- B1 hafnium mononitride: GGA-PBEsol volume per atom 11.4 Å³/atom [experiment: volume = 11.53 Å³/atom (diffraction)]
- Nb2Hf2ZrN5 in Imm2, No. 44: GGA-PBE volume per atom 11.4 Å³/atom
- Mo2Zr3Si3 in P63/mcm, No. 193: r²SCAN volume per atom 17.0 Å³/atom
- Ruddlesden-Popper Fe2Sr3O6, +2.4% biaxial strain in the (110) plane: PET-OMat-S (machine-learned potential) volume per atom 14.9 Å³/atom
- ordered Cd0.8Hg0.2S in P3m1, No. 156: Stillinger-Weber (force field) volume per atom 24.9 Å³/atom
- cubic tungstic oxide: PET-MAD-S 1.6 (machine-learned potential) volume per atom 13.7 Å³/atom [experiment: WO3 (P21/c): volume = 13.24 Å³/atom (diffraction)]
- cuprite-type argentous oxide: PBE+D3 volume per atom 18.7 Å³/atom [experiment: volume = 17.50 Å³/atom (diffraction)]
- RbW2O6 in Fd-3m, +1.6% biaxial strain in the (001) plane: DFT-LDA volume per atom 15.2 Å³/atom
- zinc-blende ZnS in F-43m, +2% biaxial strain in the (001) plane: GGA-PBEsol volume per atom 19.5 Å³/atom [experiment: unstrained ZnS (F-43m): volume = 19.84 Å³/atom (diffraction)]
- Al5AuW2 in P4/mmm, No. 123, at 10 GPa: PET-OMAD-S (machine-learned potential) volume per atom 14.4 Å³/atom
- Ti2VHfO8 in Cmm2, No. 35, -1% biaxial strain in the (100) plane: PET-OMat-S (machine-learned potential) volume per atom 10.9 Å³/atom
- ordered Cd0.5Zn0.5S in P-4m2, No. 115, -1% uniaxial strain along [110]: Stillinger-Weber (force field) volume per atom 22.1 Å³/atom
- TaNbRu2 in P4/mmm, +0.8% biaxial strain in the (001) plane: optB88-vdW volume per atom 16.2 Å³/atom
- Ga3InAl2N3P3 in P31m, No. 157: DFT-LDA volume per atom 15.5 Å³/atom
- Mg4SSeTe2 in Pm, No. 6: PET-OMat-S+D3(BJ) (machine-learned potential) volume per atom 28.2 Å³/atom
- Ru5Mo in P-3m1: SevenNet-l3i5 (machine-learned potential) volume per atom 14.3 Å³/atom
- InGa3TeSe3 in P3m1, -2.4% biaxial strain in the (0001) plane: PBE+D3(BJ) volume per atom 26.2 Å³/atom
- Mn2SeTe in Cm, +1% biaxial strain in the (010) plane: PET-OMat-S (machine-learned potential) volume per atom 29.2 Å³/atom
- PbMoS4 in Cmmm, No. 65: r²SCAN volume per atom 23.3 Å³/atom
- tetragonal perovskite barium titanium oxide, -1% uniaxial strain along [100]: r²SCAN volume per atom 12.9 Å³/atom [experiment: unstrained BaTiO3 (P4mm): volume = 12.85 Å³/atom (diffraction)]
- CuGaO2 (copper(I) gallium oxide) in R3m, No. 160, at 1.5 GPa: GGA-PBE volume per atom 12.3 Å³/atom [experiment: CuGaO2 (R-3m) at ambient pressure: volume = 11.32 Å³/atom (diffraction)]
- Mo3NbTa in R3m, No. 160: r²SCAN volume per atom 16.5 Å³/atom
- ordered Hf0.5Ti0.5S2 in P-4m2, No. 115: GGA-PBE volume per atom 19.5 Å³/atom
- ordered Hf0.5Ti0.5O2 in I-4m2, No. 119: SevenNet-0 (machine-learned potential) volume per atom 13.0 Å³/atom
- hcp Re in P63/mmc: GGA-PBEsol volume per atom 14.6 Å³/atom [experiment: volume = 14.71 Å³/atom (diffraction)]
- Sr2AlNbO6 (strontium aluminum niobate) in P4/mmm, No. 123: r²SCAN volume per atom 12.0 Å³/atom
- SnGe2Si2 in R3m, at 1 GPa: rev-vdW-DF2 volume per atom 24.5 Å³/atom
- ordered In0.5Ga0.5Sb in P3m1, No. 156: PET-OMat-S (machine-learned potential) volume per atom 33.4 Å³/atom
- rocksalt lanthanum monotelluride in Fm-3m, No. 225: GGA-PBE volume per atom 34.0 Å³/atom [experiment: volume = 33.32 Å³/atom (diffraction)]
- Ni3Pd3GeSi2 in P-6, No. 174: PET-OMat-S (machine-learned potential) volume per atom 13.1 Å³/atom
- Sr2AgCBr in P4/mmm, No. 123: GGA-PBE volume per atom 25.8 Å³/atom
- Ti6CN5 in C2/m, -3% biaxial strain in the (001) plane: GFN1-xTB (tight binding) volume per atom 9.0 Å³/atom